First-principles data

crystal; symmetry; theory; result; observed
zircon scandium orthovanadate; -; r2SCAN; "electronic contribution to the dielectric constant 4.66; minimum optical vibrational frequency 104 cm-1; wavenumber of the highest vibrational mode at the Brillouin zone center with TO–LO splitting 975 cm-1; largest principal refractive index 2.28; maximum principal value of the scandium Born effective charge tensor 4.68 e"; -
KTh2N3; Immm, no. 71; PBEsol; "electronic contribution to the dielectric constant 7.63; min. optical phonon freq. (Γ point) -156 cm-1; wavenumber of the highest vibrational mode at the Brillouin zone center with TO–LO splitting 563 cm-1"; -
gamma-tellurium(IV) oxide; -; HSE06; "electronic contribution to the dielectric constant 4.09; min. optical phonon freq. (Γ point) 53 cm-1; wavenumber of the highest vibrational mode at the Brillouin zone center with TO–LO splitting 849 cm-1"; TeO2 (alpha, tetragonal paratellurite, P41212): electronic permittivity 5.38 (single crystal, along c, 300 K, FT-IR reflectance)
wurtzite magnesium selenide; P63mc, no. 186; r2SCAN; "electronic contribution to the dielectric constant 4.23; min. optical phonon freq. (Γ point) 60 cm-1; wavenumber of the highest vibrational mode at the Brillouin zone center with TO–LO splitting 343 cm-1; mean wavenumber of the polar vibrational modes 270 cm-1"; MgSe (rock salt, Fm-3m): electronic permittivity 5.9
Bi2Te5O13; P-1, no. 2; r2SCAN; electronic contribution to the dielectric constant 4.88; -
Ba2Sr2Ti3GeO12; R-3m, no. 166; r2SCAN; "electronic contribution to the dielectric constant 5.37; min. optical phonon freq. (Γ point) 35 cm-1; wavenumber of the highest vibrational mode at the Brillouin zone center with TO–LO splitting 784 cm-1; mean wavenumber of the polar vibrational modes 39 cm-1"; -
Cs2TlBiCl6; R-3; r2SCAN; electronic contribution to the dielectric constant 3.45; -
PbBPO5; P3121; r2SCAN; "electronic contribution to the dielectric constant 3.44; min. optical phonon freq. (Γ point) -33 cm-1; wavenumber of the highest vibrational mode at the Brillouin zone center with TO–LO splitting 1225 cm-1"; -
PdP4S5; P42/mnm, no. 136; r2SCAN; electronic contribution to the dielectric constant 6.46; -
K3Y(BO3)2; Pnnm, no. 58; r2SCAN; "electronic contribution to the dielectric constant 2.70; min. optical phonon freq. (Γ point) 32 cm-1; wavenumber of the highest vibrational mode at the Brillouin zone center with TO–LO splitting 1339 cm-1; mean wavenumber of the polar vibrational modes 127 cm-1"; -
MgHgCd2Te4; C2, no. 5; r2SCAN; electronic contribution to the dielectric constant 8.70; -
chalcopyrite silver thioaluminate; -; r2SCAN; "electronic contribution to the dielectric constant 5.26; min. optical phonon freq. (Γ point) 37 cm-1; wavenumber of the highest vibrational mode at the Brillouin zone center with TO–LO splitting 492 cm-1; mean wavenumber of the polar vibrational modes 194 cm-1"; -
post-perovskite calcium metastannate; -; r2SCAN; "electronic contribution to the dielectric constant 3.92; min. optical phonon freq. (Γ point) 90 cm-1; wavenumber of the highest vibrational mode at the Brillouin zone center with TO–LO splitting 725 cm-1; mean wavenumber of the polar vibrational modes 288 cm-1"; -
CsTaWO6; Cm; r2SCAN; "electronic contribution to the dielectric constant 4.16; minimum optical vibrational frequency 57 cm-1; wavenumber of the highest vibrational mode at the Brillouin zone center with TO–LO splitting 1013 cm-1; width of the range with a negative dielectric constant within the 770–1250 cm⁻¹ window 47 cm-1"; -
LiBa2TcO6; Fm-3m, no. 225; r2SCAN; "electronic contribution to the dielectric constant 4.91; minimum optical vibrational frequency 114 cm-1; wavenumber of the highest vibrational mode at the Brillouin zone center with TO–LO splitting 763 cm-1; in-phase vibration frequency of Li and its periodic replicas 302 cm-1"; -
HgZrO3; C2/m, no. 12; r2SCAN; electronic contribution to the dielectric constant 4.34; -
RbCaRhH6; F-43m, no. 216; r2SCAN; "electronic contribution to the dielectric constant 3.53; min. optical phonon freq. (Γ point) 97 cm-1; wavenumber of the highest vibrational mode at the Brillouin zone center with TO–LO splitting 1897 cm-1; mean wavenumber of the polar vibrational modes 101 cm-1"; -
NaAgSc2S4; C2/m, no. 12; r2SCAN; "electronic contribution to the dielectric constant 6.66; minimum optical vibrational frequency 28 cm-1; wavenumber of the highest vibrational mode at the Brillouin zone center with TO–LO splitting 375 cm-1; in-phase vibration frequency of Ag and its periodic replicas 48 cm-1"; -
LiIn4F5; I4/m, no. 87; r2SCAN; "electronic contribution to the dielectric constant 6.64; minimum optical vibrational frequency -24 cm-1; wavenumber of the highest vibrational mode at the Brillouin zone center with TO–LO splitting 390 cm-1"; -
KNa(IO3)2; Pc; r2SCAN; "electronic contribution to the dielectric constant 3.21; min. optical phonon freq. (Γ point) 51 cm-1; wavenumber of the highest vibrational mode at the Brillouin zone center with TO–LO splitting 818 cm-1; mean wavenumber of the polar vibrational modes 107 cm-1"; -
CdCl2-type cadmium dibromide; -; r2SCAN; electronic contribution to the dielectric constant 3.83; -
Y2AsO4(N3); P-1; r2SCAN; electronic contribution to the dielectric constant 3.68; -
Cs2SiF6 (cesium silicofluoride); Fm-3m, no. 225; HSE06; "electronic contribution to the dielectric constant 1.89; min. optical phonon freq. (Γ point) 58 cm-1; wavenumber of the highest vibrational mode at the Brillouin zone center with TO–LO splitting 777 cm-1"; -
PbAl2O4 (lead aluminate); Ama2, no. 40; r2SCAN; "electronic contribution to the dielectric constant 3.46; min. optical phonon freq. (Γ point) 52 cm-1; wavenumber of the highest vibrational mode at the Brillouin zone center with TO–LO splitting 949 cm-1"; -
LuOCl (lutetium oxide chloride); P4/nmm, no. 129; r2SCAN; "electronic contribution to the dielectric constant 3.78; min. optical phonon freq. (Γ point) 77 cm-1; wavenumber of the highest vibrational mode at the Brillouin zone center with TO–LO splitting 608 cm-1; minimum principal static dielectric constant ε_s,min 6.76"; -
Cs2K7O3I3; P4/mmm, no. 123; r2SCAN; "electronic contribution to the dielectric constant 3.03; min. optical phonon freq. (Γ point) 24 cm-1; wavenumber of the highest vibrational mode at the Brillouin zone center with TO–LO splitting 310 cm-1; in-phase vibration frequency of K and its periodic replicas 107 cm-1"; -
RbNaTa2O6; Pmm2; PBEsol; "electronic contribution to the dielectric constant 5.36; min. optical phonon freq. (Γ point) 46 cm-1; wavenumber of the highest vibrational mode at the Brillouin zone center with TO–LO splitting 884 cm-1; in-phase vibration frequency of Na and its periodic replicas 116 cm-1"; -
Na5PS4Br2; Amm2, no. 38; r2SCAN; electronic contribution to the dielectric constant 3.17; -
Lu4B6O15; R3, no. 146; r2SCAN; "electronic contribution to the dielectric constant 2.66; min. optical phonon freq. (Γ point) 58 cm-1; wavenumber of the highest vibrational mode at the Brillouin zone center with TO–LO splitting 1415 cm-1"; -
CaTb4Si3O13; P63, no. 173; r2SCAN; "electronic contribution to the dielectric constant 3.43; minimum optical vibrational frequency 37 cm-1; wavenumber of the highest vibrational mode at the Brillouin zone center with TO–LO splitting 1045 cm-1; width of the range with a negative dielectric constant within the 770–1250 cm⁻¹ window 43 cm-1"; -
Li2ZnSe2; P2/m, no. 10; r2SCAN; "electronic contribution to the dielectric constant 5.34; min. optical phonon freq. (Γ point) 52 cm-1; wavenumber of the highest vibrational mode at the Brillouin zone center with TO–LO splitting 406 cm-1; summed width of the hyperbolic frequency windows 220 cm-1"; -
NaBeBr3; C2/c; r2SCAN; electronic contribution to the dielectric constant 2.99; -